DFT results

At the DFT (r2SCAN) level, cubic NbGa4 (space group Im-3m, no. 229) shows a highest magnetic moment on any atom of 0.23 μB, a magnetization of 0.06 T, a Fermi-level spin polarization magnitude of 3 % and a FM stabilisation energy against the most favourable competing order of 6 meV per magnetic atom. At the DFT (r2SCAN) level, cubic Tl2CoF6 (space group F-43m, no. 216) shows a highest magnetic moment on any atom of 2.57 μB, a magnetization of 0.00 T and a FM stabilisation energy against the most favourable competing order of -16 meV per magnetic atom. At the r²SCAN+rVV10 level, triclinic RhOSe (space group P-1, no. 2) (remark: the magnetic order is undecided) shows a highest magnetic moment on any atom of 0.37 μB, a magnetization of 0.02 T, a Fermi-level spin polarization magnitude of 0.00 % and a FM stabilisation energy against the most favourable competing order of -2 meV per magnetic atom. According to r²SCAN+U+rVV10, monoclinic NiNbF8 (space group P21, no. 4) (remark: the magnetic order is undecided) has a highest magnetic moment on any atom of 0.97 μB, a magnetization of 0.09 T and a FM stabilisation energy against the most favourable competing order of 0.0 meV per magnetic atom. At the DFT (r2SCAN) level, Ca2Mg3CdNiS7 (space group Pc) shows a highest magnetic moment on any atom of 1.41 μB, a magnetization of 0.00 T and a FM stabilisation energy against the most favourable competing order of -21 meV per magnetic atom. At the DFT (r2SCAN) level, monoclinic GeTcO4 (space group P2/c, no. 13) shows a highest magnetic moment on any atom of 1.60 μB, a magnetization of 0.00 T and a FM stabilisation energy against the most favourable competing order of -123 meV per magnetic atom. At the DFT (r2SCAN) level, tetragonal BaTi4Cu2 (space group P42/mnm, no. 136) shows a highest magnetic moment on any atom of 0.67 μB, a magnetization of 0.00 T, a Fermi-level spin polarization magnitude of 0.00 % and a FM stabilisation energy against the most favourable competing order of -26 meV per magnetic atom. At the r²SCAN+rVV10 level, monoclinic Mn2HfTe4 (space group P2/m, no. 10) shows a highest magnetic moment on any atom of 4.35 μB, a magnetization of 0.00 T and a FM stabilisation energy against the most favourable competing order of -122 meV per magnetic atom. At the r²SCAN+U level, NaCoTaO4 (space group P3) shows a highest magnetic moment on any atom of 2.43 μB, a magnetization of 0.00 T and a FM stabilisation energy against the most favourable competing order of -63 meV per magnetic atom. At the r²SCAN+rVV10 level, orthorhombic BiRuTaO7 (space group Pnma, no. 62) shows a highest magnetic moment on any atom of 0.74 μB, a magnetization of 0.00 T and a FM stabilisation energy against the most favourable competing order of -43 meV per magnetic atom. According to r²SCAN+rVV10, rhombohedral FeHfNS2 (space group R-3m, no. 166) has a highest magnetic moment on any atom of 3.29 μB, a magnetization of 0.00 T and a FM stabilisation energy against the most favourable competing order of -56 meV per magnetic atom. At the r²SCAN+U+rVV10 level, triclinic Cu2NiO3 (space group P-1, no. 2) shows a highest magnetic moment on any atom of 1.66 μB, a magnetization of 0.00 T and a FM stabilisation energy against the most favourable competing order of -75 meV per magnetic atom. According to HSE06+D3, monoclinic PtVSbS6 (space group P2/m, no. 10) has a highest magnetic moment on any atom of 1.66 μB, a magnetization of 0.00 T and a FM stabilisation energy against the most favourable competing order of -31 meV per magnetic atom. According to SCAN, V5WO15 (space group Cm) (remark: the magnetic order is undecided) has a highest magnetic moment on any atom of 0.29 μB, a magnetization of 0.04 T, a Fermi-level spin polarization magnitude of 100 % and a FM stabilisation energy against the most favourable competing order of 0.0 meV per magnetic atom. According to DFT (r2SCAN), tetragonal Ti3Ta2Fe10Sn5 (space group I4/mmm, no. 139) has a highest magnetic moment on any atom of 2.15 μB, a magnetization of 0.00 T and a Fermi-level spin polarization magnitude of 0.00 %. According to r²SCAN+rVV10, La3MoAs5 (space group P63/m) (remark: the magnetic order is undecided) has a highest magnetic moment on any atom of 1.17 μB, a magnetization of 0.09 T, a Fermi-level spin polarization magnitude of 31 % and a FM stabilisation energy against the most favourable competing order of 1 meV per magnetic atom. At the DFT (r2SCAN) level, hexagonal Sc2Mn3Si (space group P63/mmc, no. 194) shows a highest magnetic moment on any atom of 3.20 μB, a magnetization of 0.34 T, a Fermi-level spin polarization magnitude of 8 % and a FM stabilisation energy against the most favourable competing order of -71 meV per magnetic atom. At the DFT (r2SCAN) level, Gd2MoO5 (space group C2/m) (remark: the magnetic order is undecided) shows a highest magnetic moment on any atom of 6.87 μB, a magnetization of 0.70 T, a Fermi-level spin polarization magnitude of 62 % and a FM stabilisation energy against the most favourable competing order of -6 meV per magnetic atom. According to r²SCAN+U, Cs2NiCoO4 (space group C2) has a highest magnetic moment on any atom of 2.89 μB, a magnetization of 0.00 T and a FM stabilisation energy against the most favourable competing order of -182 meV per magnetic atom. According to DFT (r2SCAN), tetragonal Cr2TiNb10VO8 (space group P4/mmm, no. 123) has a highest magnetic moment on any atom of 2.78 μB, a magnetization of 0.19 T, a Fermi-level spin polarization magnitude of 20 % and a FM stabilisation energy against the most favourable competing order of 6 meV per magnetic atom. At the r²SCAN+U level, tetragonal CuFe2O4 shows a highest magnetic moment on any atom of 3.97 μB and a Fermi-level spin polarization magnitude of 100 %. At the DFT (r2SCAN) level, orthorhombic Ba4CoFeN4 (space group Pnma, no. 62) shows a highest magnetic moment on any atom of 1.60 μB, a magnetization of 0.00 T and a FM stabilisation energy against the most favourable competing order of -180 meV per magnetic atom. At the r²SCAN+U level, monoclinic Na2SrNi2O6 (space group C2/c, no. 15) shows a highest magnetic moment on any atom of 1.95 μB and a magnetization of 0.36 T. According to r²SCAN+U, monoclinic MnGaBO5 (space group P21/c, no. 14) has a highest magnetic moment on any atom of 2.54 μB, a magnetization of 0.00 T and a FM stabilisation energy against the most favourable competing order of -6.8 meV per magnetic atom. At the DFT (r2SCAN) level, rhombohedral Hf2NbFe (space group R-3m, no. 166) shows a highest magnetic moment on any atom of 2.32 μB, a magnetization of 0.00 T, a Fermi-level spin polarization magnitude of 0.00 % and a FM stabilisation energy against the most favourable competing order of -30 meV per magnetic atom. At the DFT (r2SCAN) level, cubic BaV4Sb12 (space group Im-3, no. 204) shows a highest magnetic moment on any atom of 2.16 μB, a magnetization of 0.00 T, a Fermi-level spin polarization magnitude of 0.00 % and a FM stabilisation energy against the most favourable competing order of -8 meV per magnetic atom. According to DFT (r2SCAN), cubic Ba2RuNbO6 (space group Pm-3m, no. 221) has a highest magnetic moment on any atom of 0.97 μB, a magnetization of 0.09 T, a Fermi-level spin polarization magnitude of 100 % and a FM stabilisation energy against the most favourable competing order of 23 meV per magnetic atom. At the r²SCAN+U level, orthorhombic LiNiSiO4 (space group Pnma, no. 62) (remark: the magnetic order is undecided) shows a highest magnetic moment on any atom of 1.20 μB, a magnetization of 0.18 T and a Fermi-level spin polarization magnitude of 100 %. According to hybrid DFT (HSE06), CuNiO2 (space group C2/m) has a highest magnetic moment on any atom of 1.68 μB, a magnetization of 0.00 T and a FM stabilisation energy against the most favourable competing order of -81 meV per magnetic atom. When FePO4 (Pnma) is measured, the ordered moment is 4.15 μB (for Fe, at 2 K, by neutron diffraction, on a powder). At the r²SCANh level, tetragonal FePO4 (space group I-4, no. 82) shows a highest magnetic moment on any atom of 3.85 μB, a magnetization of 0.00 T and a FM stabilisation energy against the most favourable competing order of -15 meV per magnetic atom. At the r²SCAN+rVV10 level, monoclinic NiFeAl2S5 (space group Cm, no. 8) shows a highest magnetic moment on any atom of 3.31 μB and a magnetization of 0.00 T. According to DFT (r2SCAN), trigonal Y4Ge (space group P-3m1, no. 164) (remark: the magnetic order is undecided) has a highest magnetic moment on any atom of 0.29 μB, a magnetization of 0.00 T, a Fermi-level spin polarization magnitude of 0.00 % and a FM stabilisation energy against the most favourable competing order of -3 meV per magnetic atom.